Compound & Symmetry & System & Method & Remark & Result & observed \\
\hline
PdPt5Ge3 & Amm2 & (010) surface, 11.6 Å film & MACE-MPA-0 (machine-learned potential) & - & surface energy 1.22 J/m2 & - \\
trigonal ordered Hg$_{0.5}$Zn$_{0.5}$Te & P3m1 & neutral Te-on-Hg antisite defect, cell size N$_{atoms}$ = 36 & PBE0 & doubtful: the step to a band edge, which was taken from another method's bands, may not hold here & theoretical widest gap near the Fermi level 1.659 eV; theoretical gap between filled and empty levels 1.659 eV & - \\
2H-gallium(III) arsenide & - & - & PBEsol & - & lattice constant a 4.010 Å; lattice constant c 6.610 Å; density 5.218 g/cm³; mean distance to the nearest neighbour 2.461 Å; mean distance from Ga to its 4 nearest neighbours 2.463 Å & a = 3.989, c = 6.564 Å (powder); GaAs (phase not stated): density = 5.34 g/cm³ (single crystal, 4 K) \\
rhombohedral chromium(III) bromide & - & ultrathin sheet, 2-layer-thick film & vdW-DF2 & - & largest spin moment on one atom 3.165 μB & - \\